First-principles data

orthorhombic TiMo [Cmmm] by DFT (r2SCAN) -> volume per atom 15.8 Å³/atom
alpha-cristobalite-like CO2 [P41212] by DFT (r2SCAN) -> volume per atom 7.5 Å³/atom [measured: CO2 (Pa-3): volume = 14.82 Å³/atom (150 K, diffraction)]
rhombohedral Bi3Sb2Te5 [R-3m], at 6 GPa by DFT (PBEsol) -> volume per atom 27.7 Å³/atom
cristobalite-type BAsO4, +1.5% biaxial strain in the (001) plane by DFT (PBEsol) -> volume per atom 11.8 Å³/atom [measured: unstrained BAsO4 (I-4): volume = 11.26 Å³/atom (diffraction)]
trigonal WReS4 [P-3m1], at 6 GPa by PBE+D3(BJ) -> volume per atom 15.8 Å³/atom
hexagonal SiO2 [P6322], +2.4% biaxial strain in the (10-10) plane by DFT (PBE) -> volume per atom 16.9 Å³/atom [measured: unstrained SiO2 (P3221): volume = 12.56 Å³/atom (298 K, diffraction)]
trigonal WTiSSe3 [P3m1], -4.5% biaxial strain in the (0001) plane by GFN1-xTB (tight binding) -> volume per atom 17.1 Å³/atom
L10 VIr [P4/mmm] by DFT (r2SCAN) -> volume per atom 13.7 Å³/atom [measured: volume = 14.00 Å³/atom (diffraction)]
monoclinic YLuTa2O8 [P2] by DFT (LDA) -> volume per atom 11.5 Å³/atom
Ge2BiGaTe5 [P3m1] by DFT (LDA) -> volume per atom 27.5 Å³/atom
rhombohedral NaLiTaVO6 [R3], -2.4% biaxial strain in the (11-20) plane by DFT (LDA) -> volume per atom 10.0 Å³/atom
Heusler Rh2CuSn [Fm-3m], +2.4% biaxial strain in the (001) plane by MACE-MPA-0 (machine-learned potential) -> volume per atom 15.3 Å³/atom [measured: unstrained Rh2CuSn (Fm-3m): volume = 14.51 Å³/atom (diffraction)]
hexagonal Sc2SeTe2 [P-6m2] by PET-OMAD-S (machine-learned potential) -> volume per atom 29.5 Å³/atom
tetragonal Mn3Al [I4/mmm], -1% biaxial strain in the (001) plane by optB86b-vdW -> volume per atom 12.0 Å³/atom
cubic BaSrInBiSe6 [F-43m] by MACE-MPA-0 (machine-learned potential) -> volume per atom 32.2 Å³/atom
monoclinic Ga4AlBAs6 [Cm] by DFT (PBEsol) -> volume per atom 21.1 Å³/atom
tetragonal BaSrHf2O6 [P4/mmm] by DFT (PBEsol) (remark: doubtful) -> volume per atom 14.2 Å³/atom
PdIr [P-3m1] by DFT (PBEsol) -> volume per atom 14.4 Å³/atom
monoclinic Cd3ZnO4 [C2/m] by MACE-MPA-0 (machine-learned potential) -> volume per atom 12.7 Å³/atom
cubic MgZnAl4O8 [F-43m] by rigid-ion Morse (force field) -> volume per atom 9.4 Å³/atom
tetragonal SrCaMn2Bi4 [P4mm] by DFT (PBEsol) (remark: not the ground state) -> volume per atom 27.3 Å³/atom
Ge2Sb2Se2Te3 [Cm], +1.5% biaxial strain in the (001) plane by DFT (PBE) -> volume per atom 31.6 Å³/atom
trigonal Ga4SeS3 [P3m1] by r2SCAN+D3(BJ) -> volume per atom 22.3 Å³/atom
trigonal Ti2MoS2Se4 [P3m1] by rev-vdW-DF2 -> volume per atom 20.0 Å³/atom